Calculated properties

formula	space group	system	functional	remark	result	experiment
Co7In	Fm-3m, cubic	-	DFT (LDA)	-	bulk modulus 227 GPa	-
Zr3S2Se2Te2	C2/m, monoclinic	-	SCAN+rVV10	-	electronic DOS in a window of about ±0.4 eV centered on the Fermi energy 0.180 states/eV per atom	-
BeZn5S3Te3	P3m1, trigonal	-	DFT (r2SCAN)	without LO-TO splitting	highest phonon wavenumber at q = 0 (without LO–TO splitting) 567 cm-1	-
ReRh2	Cmcm, orthorhombic	-	AM05	-	cell volume per atom 13.7 Å3/atom	-
SnGe3S2Se2	R3m	-0.5% biaxial strain in the (0001) plane	hybrid DFT (HSE06)	doubtful: it relaxed to a cell whose proportions differ from the given one's by over 8%	energy difference ΔE with respect to the unstrained lattice 0.245 meV per atom; average of the two in-plane principal stresses (tension taken as positive) -0.324 GPa	-
SrCuAsF	P4/nmm, tetragonal	-	vdW-DF2	-	computed bandgap energy 0.00 eV	-
BTeF	R3m, rhombohedral	-	rev-vdW-DF2	without LO-TO splitting	highest phonon wavenumber at q = 0 (without LO–TO splitting) 1144 cm-1	-
ordered Rb0.5Li0.5I	Immm, orthorhombic	-	AK13	-	computed bandgap energy 7.07 eV	-
YLuZr	P3m1, trigonal	-	DFT (r2SCAN)	-	cell volume per atom 28.0 Å3/atom	-
ZrNi2Cu	P4/mmm, tetragonal	-	MACE-MPA-0 (machine-learned potential)	-	G_VRH 48.84 GPa; Young's modulus E in the Hill approximation 132.1 GPa; stiffness matrix element C11 175.3 GPa; stiffness matrix element C12 135.3 GPa; stiffness matrix element C13 122.8 GPa; stiffness matrix element C33 242.4 GPa	-
Ruddlesden-Popper Sr2TiO4	I4/mmm	+2.4% shear strain between [110] and [001]	DFT-PBEsol	without LO-TO splitting	highest phonon wavenumber at q = 0 (without LO–TO splitting) 558 cm-1	unstrained Sr2TiO4 (I4/mmm): highest zone-centre phonon 578 cm⁻¹ (powder, Raman)
stannite Ag2CdGeSe4	I-42m	-	DFT (r2SCAN)	without LO-TO splitting	highest phonon wavenumber at q = 0 (without LO–TO splitting) 267 cm-1	-